Simulation summary

crystal	case	theory	theoretical bandgap energy [eV]	experiment
CdI2-type MnI2	using the Hubbard-U-corrected r2SCAN-rVV10 structure	r2SCANh	3.2	MnI2 (P-3m1): band gap 4.4 eV (film, 1 layer, scanning tunnelling microscopy and spectroscopy)